{"compound": "Ag₂Al", "space_group": "Cmc2₁", "method": "MACE-MPA-0 (machine-learned potential)", "atomic volume [Å³/atom]": 17}
{"compound": "AcAgOSe", "space_group": "P4/nmm", "method": "HSE", "atomic volume [Å³/atom]": 21}
{"compound": "Mo₂Ru₄IrAl", "space_group": "R-3m", "method": "MACE-MPA-0 (machine-learned potential)", "atomic volume [Å³/atom]": 15}
{"compound": "Ba₂CuAu", "space_group": "P6₃/mmc", "system": "-0.75% [1-100] uniaxial strain", "method": "DFT-LDA", "remark": "doubtful: this method may have relaxed the cell to another structure than the given one", "atomic volume [Å³/atom]": 34}
{"compound": "PdNiSn₄", "space_group": "P4/mmm", "method": "HSEsol", "atomic volume [Å³/atom]": 21}
{"compound": "Ga3N2As", "space_group": "P3m1", "system": "+1% biaxial strain in the (10-10) plane", "method": "GGA-PBEsol", "atomic volume [Å³/atom]": 15}
{"compound": "LaNiGa", "space_group": "P-6m2", "method": "r²SCAN", "atomic volume [Å³/atom]": 21, "experiment": "LaNiGa (P21/c): volume = 20.64 Å³/atom (diffraction)"}
{"compound": "ScPdIn₅", "space_group": "P4/mmm", "method": "GGA-PBEsol", "atomic volume [Å³/atom]": 22}
{"compound": "MgZrAuPd", "space_group": "F-43m", "method": "EAM (force field)", "atomic volume [Å³/atom]": 19}
{"compound": "Cd₃TeS₂", "space_group": "C2", "method": "Stillinger-Weber (force field)", "remark": "doubtful", "atomic volume [Å³/atom]": 27}
{"compound": "BiAsSeTe₂", "space_group": "P2/m", "method": "rVV10", "atomic volume [Å³/atom]": 31}
{"compound": "Pb₂SnS₃", "space_group": "Immm", "method": "r2SCAN+rVV10", "atomic volume [Å³/atom]": 26}
{"compound": "calcium wolframate", "space_group": "P2/c", "method": "GGA-PBEsol", "atomic volume [Å³/atom]": 13, "experiment": "CaWO4 (I41/a): volume = 13.02 Å³/atom (298 K, diffraction)"}
{"compound": "ZrMnCoGe", "space_group": "F-43m", "system": "(001) biaxial strain, ε = +3%", "method": "B3LYP+SOC", "atomic volume [Å³/atom]": 15}
{"compound": "boron nitride", "space_group": "Fmm2", "method": "GFN1-xTB (tight binding)", "atomic volume [Å³/atom]": 9, "experiment": "BN (F-43m): volume = 5.91 Å³/atom (diffraction)"}
{"compound": "LaRu₂SiAs", "space_group": "I4mm", "system": "under 4 GPa", "method": "r2SCAN+SOC", "atomic volume [Å³/atom]": 18}